First-principles data

trigonal MgCd3Zn2S6 in P31m, (10-10) facet, 17.9 Å slab / HSE06 / electron affinity (EA): 3.75 eV
tetragonal NaAuC2 in P4/mmm, (110) facet, 5.3 Å slab / TASK / electron affinity (EA): 2.54 eV
tetragonal Ag4TeO5 in I4/m, (001) facet, 7.8 Å slab / HISS (remark: doubtful: this k-mesh is coarse for a metal) / electron affinity (EA): 4.87 eV
RbScGeBr6 in P312, (11-20) surface, 7.0 Å film / HSE06 / electron affinity (EA): 3.12 eV
monoclinic ordered Sc0.5Ga0.5N in C2/m, (010) facet, 7.7 Å slab / LDA (remark: doubtful: the cell's symmetry or starting geometry may have kept it from a lower structure) / electron affinity (EA): 4.11 eV
Ba2HfOS3 in Immm, (010) surface, 5.0 Å film / r²SCAN+D3(BJ) / electron affinity (EA): 1.82 eV
tetragonal stannous selenide in I4/mmm, (110) facet, 12.1 Å slab / HSE06 / electron affinity (EA): 3.95 eV; vs measured: SnSe (orthorhombic (GeS-type, Pnma)): electron affinity 4.03 eV ((100) face, photoemission plus optical absorption)
orthorhombic RbAgH2Br4 in I222, (010) facet, 12.1 Å slab / r2SCAN / electron affinity (EA): 2.52 eV